Calculated properties

Formula & Symmetry & System & Theory & Remark & Result & experimental value \\
\hline
cubic LuAu & Pm-3m & in the unit cell of MgAu & DFT-r2SCAN & - & N(E) within ~0.2 eV of E_F 0.436 states/eV per atom; average Fermi velocity 7.925 10⁵ m/s & - \\
β-cristobalite SiO2 & I-42d & - & DFT-PBE & without LO-TO splitting & highest Γ-point phonon frequency 1102 cm^-1 & SiO2 (P42/mnm): highest zone-centre phonon 966.2 cm⁻¹ (Raman) \\